{"compound": "ZrAl₃", "system": "thin film exposing the (100) face, with a thickness of about 8 Å", "method": "LDA (VWN)", "density of electronic states g(E) within roughly 0.2 eV on either side of the Fermi level [states/eV per atom]": 0.699}
{"compound": "(001) C11b NbSi₂ surface", "system": "4.1 Å slab", "method": "PW91", "density of electronic states g(E) within roughly 0.2 eV on either side of the Fermi level [states/eV per atom]": 0.735}
{"compound": "Sn6Ge3PbSi2", "space_group": "C2", "system": "(100) surface, 19.9 Å film", "method": "PBE", "density of electronic states g(E) within roughly 0.2 eV on either side of the Fermi level [states/eV per atom]": 0.188}
{"compound": "(001) monoclinic Ag₂Ni₃Sn₂ surface", "space_group": "C2/m, no. 12", "system": "5.1 Å slab", "method": "r2SCAN", "density of electronic states g(E) within roughly 0.2 eV on either side of the Fermi level [states/eV per atom]": 0.863}
{"compound": "(010) orthorhombic TiPtCuAl₃ surface", "space_group": "Amm2, no. 38", "system": "5.5 Å slab", "method": "PBE", "density of electronic states g(E) within roughly 0.2 eV on either side of the Fermi level [states/eV per atom]": 0.627}
{"compound": "tetragonal ordered Hf₀.₅Zr₀.₅N", "space_group": "P4/mmm, no. 123", "method": "AM05", "density of electronic states g(E) within roughly 0.2 eV on either side of the Fermi level [states/eV per atom]": 0.310, "mean Fermi speed [10⁵ m/s]": 10.21}
{"compound": "AuInSn", "system": "thin film exposing the (110) face, with a thickness of about 9 Å", "method": "PBE", "remark": "doubtful", "density of electronic states g(E) within roughly 0.2 eV on either side of the Fermi level [states/eV per atom]": 0.509}
{"compound": "(100) tetragonal RhAuPb₄ surface", "space_group": "I422, no. 97", "system": "13.9 Å slab", "method": "PBEsol", "density of electronic states g(E) within roughly 0.2 eV on either side of the Fermi level [states/eV per atom]": 0.510}
{"compound": "tetragonal TiCrN₂", "space_group": "P4/mmm, no. 123", "method": "PBEsol", "density of electronic states g(E) within roughly 0.2 eV on either side of the Fermi level [states/eV per atom]": 0.410, "mean Fermi speed [10⁵ m/s]": 4.860, "spin polarisation in the vicinity of the Fermi level [%]": 7.00, "largest local spin magnetic moment μ_spin [Bohr magnetons]": 2.036}
{"compound": "MnP-type NiSi", "space_group": "Pnma, no. 62", "method": "LDA", "density of electronic states g(E) within roughly 0.2 eV on either side of the Fermi level [states/eV per atom]": 0.258}
{"compound": "monoclinic ordered Hf₀.₅Zr₀.₅SeTe", "space_group": "Pm, no. 6", "system": "2D slab, 2-layer-thick film", "method": "PBE", "density of electronic states g(E) within roughly 0.2 eV on either side of the Fermi level [states/eV per atom]": 0.208}
{"compound": "(100) orthorhombic ordered TaAs₀.₅P₀.₅ surface", "space_group": "Imm2, no. 44", "system": "8.4 Å slab", "method": "PBEsol", "density of electronic states g(E) within roughly 0.2 eV on either side of the Fermi level [states/eV per atom]": 0.554}
{"compound": "(100) monoclinic IrCu₅ surface", "space_group": "C2/m, no. 12", "system": "6.3 Å slab", "method": "r2SCAN", "density of electronic states g(E) within roughly 0.2 eV on either side of the Fermi level [states/eV per atom]": 0.597}
{"compound": "TaN", "space_group": "P-62m", "system": "(10-10) surface, 15.1 Å film", "method": "PBE", "density of electronic states g(E) within roughly 0.2 eV on either side of the Fermi level [states/eV per atom]": 0.367}
{"compound": "(010) orthorhombic CoWP surface", "space_group": "Pnma, no. 62", "system": "3.8 Å slab", "method": "LDA", "density of electronic states g(E) within roughly 0.2 eV on either side of the Fermi level [states/eV per atom]": 1.067}
{"compound": "monoclinic Ag₂CuSn", "space_group": "P2₁/m, no. 11", "method": "LDA", "density of electronic states g(E) within roughly 0.2 eV on either side of the Fermi level [states/eV per atom]": 0.254}
{"compound": "(100) Cu2Sb-type MnAlGe surface", "system": "7.7 Å slab", "method": "r2SCAN", "density of electronic states g(E) within roughly 0.2 eV on either side of the Fermi level [states/eV per atom]": 0.364, "spin polarisation in the vicinity of the Fermi level [%]": -22.76, "largest local spin magnetic moment μ_spin [Bohr magnetons]": 3.257}
{"compound": "(010) orthorhombic Co₉Cu surface", "space_group": "Amm2, no. 38", "system": "12.5 Å slab", "method": "PBE", "density of electronic states g(E) within roughly 0.2 eV on either side of the Fermi level [states/eV per atom]": 0.905, "spin polarisation in the vicinity of the Fermi level [%]": -68.37, "largest local spin magnetic moment μ_spin [Bohr magnetons]": 1.935}
{"compound": "LaRu3SiSb", "space_group": "P-6m2", "system": "(11-20) surface, 11.5 Å film", "method": "PBEsol", "density of electronic states g(E) within roughly 0.2 eV on either side of the Fermi level [states/eV per atom]": 0.828}
{"compound": "Co6Pd", "space_group": "C2/m", "system": "(100) surface, 7.8 Å film", "method": "PBEsol", "density of electronic states g(E) within roughly 0.2 eV on either side of the Fermi level [states/eV per atom]": 1.259, "spin polarisation in the vicinity of the Fermi level [%]": -73.30, "largest local spin magnetic moment μ_spin [Bohr magnetons]": 1.995}
{"compound": "(001) tetragonal MnFeAl₂Sn₂ surface", "space_group": "P4̄m2, no. 115", "system": "17.9 Å slab", "method": "PBE", "density of electronic states g(E) within roughly 0.2 eV on either side of the Fermi level [states/eV per atom]": 0.630, "spin polarisation in the vicinity of the Fermi level [%]": -53.24, "largest local spin magnetic moment μ_spin [Bohr magnetons]": 2.232}
{"compound": "Co2ZrSi2", "space_group": "I4/mmm", "system": "(100) surface, 7.4 Å film", "method": "revPBE", "density of electronic states g(E) within roughly 0.2 eV on either side of the Fermi level [states/eV per atom]": 1.059}
{"compound": "(100) monoclinic FeNi₆ surface", "space_group": "C2/m, no. 12", "system": "8.2 Å slab", "method": "PBE", "density of electronic states g(E) within roughly 0.2 eV on either side of the Fermi level [states/eV per atom]": 1.352, "spin polarisation in the vicinity of the Fermi level [%]": -74.99, "largest local spin magnetic moment μ_spin [Bohr magnetons]": 2.746}
{"compound": "(110) tetragonal Hf₂Au surface", "space_group": "I4/mmm, no. 139", "system": "9.1 Å slab", "method": "WC", "density of electronic states g(E) within roughly 0.2 eV on either side of the Fermi level [states/eV per atom]": 1.326}
{"compound": "orthorhombic PtNiGe₂", "space_group": "Pmc2₁, no. 26", "method": "PBEsol", "density of electronic states g(E) within roughly 0.2 eV on either side of the Fermi level [states/eV per atom]": 0.278}
{"compound": "(001) cubic Ag surface", "space_group": "Fm3̄m, no. 225", "system": "6.1 Å slab", "method": "PBEsol", "density of electronic states g(E) within roughly 0.2 eV on either side of the Fermi level [states/eV per atom]": 0.287}
{"compound": "(100) orthorhombic AgCuAl₂ surface", "space_group": "Imm2, no. 44", "system": "5.8 Å slab", "method": "r2SCAN", "density of electronic states g(E) within roughly 0.2 eV on either side of the Fermi level [states/eV per atom]": 0.272}
{"compound": "(111) CaF2-type NiSi₂ surface", "system": "6.2 Å slab", "method": "vdW-DF-cx", "density of electronic states g(E) within roughly 0.2 eV on either side of the Fermi level [states/eV per atom]": 0.475}
{"compound": "(001) tetragonal LiCoAs surface", "space_group": "P4/nmm, no. 129", "system": "18.2 Å slab", "method": "PBEsol", "density of electronic states g(E) within roughly 0.2 eV on either side of the Fermi level [states/eV per atom]": 0.752}
{"compound": "(101̄0) trigonal Ti₂NbAl₃ surface", "space_group": "P3̄m1, no. 164", "system": "7.8 Å slab", "method": "PBE", "density of electronic states g(E) within roughly 0.2 eV on either side of the Fermi level [states/eV per atom]": 0.875}
{"compound": "bcc Fe", "space_group": "Im3̄m, no. 229", "method": "PBE", "density of electronic states g(E) within roughly 0.2 eV on either side of the Fermi level [states/eV per atom]": 0.959, "mean Fermi speed [10⁵ m/s]": 3.995, "spin polarisation in the vicinity of the Fermi level [%]": 47.31, "largest local spin magnetic moment μ_spin [Bohr magnetons]": 2.216, "observed": "ordered moment = 2.2 μB (for Fe, by neutron scattering)"}
{"compound": "YGe3", "space_group": "Cmcm", "system": "(001) surface, 9.7 Å film", "method": "PBEsol", "remark": "doubtful", "density of electronic states g(E) within roughly 0.2 eV on either side of the Fermi level [states/eV per atom]": 0.513}